{"formula": "alpha-quartz silicon(IV) oxide", "xc": "AM05", "atomic volume [Å3/atom]": 12.5, "experiment": "volume 12.56 Å³/atom (diffraction)"}
{"formula": "rock-salt aluminium nitride", "case": "-1% biaxial strain in the (001) plane", "xc": "HSE06@PBE", "computed energy gap [eV]": 5.78, "experiment": "unstrained AlN (hexagonal): band gap 6.2 eV (300 K, direct)"}
{"formula": "Co1 Ni1 Pd1 Pt1", "sg": "Pmmm, #47", "xc": "PBEsol", "density of states N(E) averaged over approximately EF ± 0.2 eV [states/eV per atom]": 1.474, "average band velocity magnitude at EF [10⁵ m/s]": 2.651, "spin polarization near EF [%]": -70.51, "largest atomic spin magnetic moment [μB]": 1.974}
{"formula": "Hf1 Ni1 O3", "sg": "R3c, #161", "case": "on the lattice of NiTiO3", "xc": "r2SCAN", "net spin moment [Bohr magnetons per atom]": 0.00}